As4Te3S3 in Cm, #8 by r2SCAN+D3(BJ) -> density 5.118 g/cm3, ⟨d_NN⟩ 2.461 angstrom, length of lattice vector a 13.73 angstrom, length of lattice vector b 3.802 angstrom, c 9.727 angstrom, β angle of the conventional unit cell 95.55 °
K4As3PH4 in P1 by DFT (PBEsol) -> density 2.252 g/cm3, ⟨d_NN⟩ 1.911 angstrom, length of lattice vector a 6.116 angstrom, length of lattice vector b 6.495 angstrom, c 8.308 angstrom, average distance from P to the nearest atom 1.463 angstrom
Ge4Sn4SeS3Te4 in Pm, #6 by DFT (PBEsol) -> density 5.936 g/cm3, ⟨d_NN⟩ 2.801 angstrom, length of lattice vector a 7.157 angstrom, length of lattice vector b 4.131 angstrom, c 13.93 angstrom, β angle of the conventional unit cell 99.87 °
TiMo2Si3Ge3 in C2, #5 by DFT (r2SCAN) -> density 6.956 g/cm3, ⟨d_NN⟩ 2.564 angstrom, length of lattice vector a 4.786 angstrom, length of lattice vector b 8.237 angstrom, c 6.563 angstrom, β angle of the conventional unit cell 90.11 °
Pt5PdTe9S3 in Cm, #8 by r2SCAN+D3(BJ) -> density 8.851 g/cm3, ⟨d_NN⟩ 2.567 angstrom, length of lattice vector a 6.713 angstrom, length of lattice vector b 11.64 angstrom, c 11.38 angstrom, β angle of the conventional unit cell 101.0 °
Ca-Mg-Zn compound Ca8Mg3Zn3 in Amm2, #38 by DFT (r2SCAN) -> density 2.315 g/cm3, ⟨d_NN⟩ 3.171 angstrom, length of lattice vector a 5.252 angstrom, length of lattice vector b 5.251 angstrom, c 30.67 angstrom, average distance between Mg and its 12 nearest neighbours 3.361 angstrom
HfSnS4 in Imma by DFT (r2SCAN) -> density 5.018 g/cm3, ⟨d_NN⟩ 2.550 angstrom, length of lattice vector a 7.296 angstrom, length of lattice vector b 7.346 angstrom, c 10.51 angstrom, average distance between Sn and its 6 nearest neighbours 2.579 angstrom
LaY5Ni4Au4 in P1 by DFT (r2SCAN) -> density 8.874 g/cm3, ⟨d_NN⟩ 2.639 angstrom, length of lattice vector a 5.699 angstrom, length of lattice vector b 7.697 angstrom, c 7.953 angstrom, average distance between La and its 8 nearest neighbours 3.044 angstrom
NbTeSe in Cm, #8 by r2SCAN+D3(BJ) -> density 6.686 g/cm3, ⟨d_NN⟩ 2.661 angstrom, length of lattice vector a 6.167 angstrom, length of lattice vector b 10.66 angstrom, c 7.020 angstrom, β angle of the conventional unit cell 104.9 °
indium aluminum gallium selenide (In2AlGa3Se6) in Cm, #8 by HSE06+D3 -> density 4.829 g/cm3, ⟨d_NN⟩ 2.475 angstrom, length of lattice vector a 17.22 angstrom, length of lattice vector b 3.836 angstrom, c 10.22 angstrom, β angle of the conventional unit cell 106.8 °
α-calcium pentafluoroaluminate by hybrid DFT (HSE06) -> density 2.896 g/cm3, ⟨d_NN⟩ 1.858 angstrom, length of lattice vector a 8.754 angstrom, length of lattice vector b 6.357 angstrom, c 7.366 angstrom, β angle of the conventional unit cell 114.9 °; vs measured: a = 8.712, b = 6.317, c = 7.349 Å (room-temperature structure refinement, on the paper's own axes)
La2In2Zn2TeSe5 in Pm by hybrid DFT (HSE06) -> density 5.001 g/cm3, ⟨d_NN⟩ 2.783 angstrom, length of lattice vector a 9.407 angstrom, length of lattice vector b 4.293 angstrom, c 9.846 angstrom, β angle of the conventional unit cell 104.3 °